Computed values

orthorhombic CaZrO3 in Pnma by PET-OMat, Reuss's bound at 300 K, on a structure that the potential relaxed and DFT didn't => bulk modulus 142 GPa; vs observed: bulk modulus 154 GPa (GdFeO3-type perovskite, isothermal, from high-pressure compression)
Ti2AlN in P63/mmc by revPBE+D3 => bulk modulus 175 GPa; vs observed: bulk modulus 169 GPa (MAX phase)
fcc calcium metal by DFT-r2SCAN => bulk modulus 18 GPa; vs observed: bulk modulus 17.4 GPa (isothermal, piston-cylinder compression)
Ca(OH)2 in P-3m1 by r²SCAN+rVV10, Reuss's bound, as under hydrostatic pressure => bulk modulus 40 GPa; vs observed: bulk modulus 37.8 GPa (powder, static compression)